DFT results

MgPd6In [P4/mmm] was studied in HSE06, where its average volume per atom equals 15.7 Å^3/atom. Within mBEEF, HfTa2Fe3 [P4/mmm, No. 123] is found to have an average volume per atom of 14.4 Å^3/atom. Ca3SeTe2 [P-3m1, No. 164] was studied in r2SCAN, where its average volume per atom equals 30.3 Å^3/atom. Within PBEsol, Al3BN2P2 [P3m1] is found to have an average volume per atom of 13.1 Å^3/atom. Within PET-OMat-S (machine-learned potential), Fe2Pd2Ni3 [C2/m] is found to have an average volume per atom of 12.0 Å^3/atom. Within r2SCAN, SrPd5 [F-43m] is found to have an average volume per atom of 18.0 Å^3/atom. In the lab, SrPd5 (P6/mmm) shows a volume of 18.37 Å³/atom (diffraction). AgCrTe2 [Cm, No. 8] was studied in r2SCAN (remark: not the ground state), where its average volume per atom equals 26.2 Å^3/atom. Within HSE06+D3, ZrPtS4 [P2/m, No. 10] is found to have an average volume per atom of 21.0 Å^3/atom.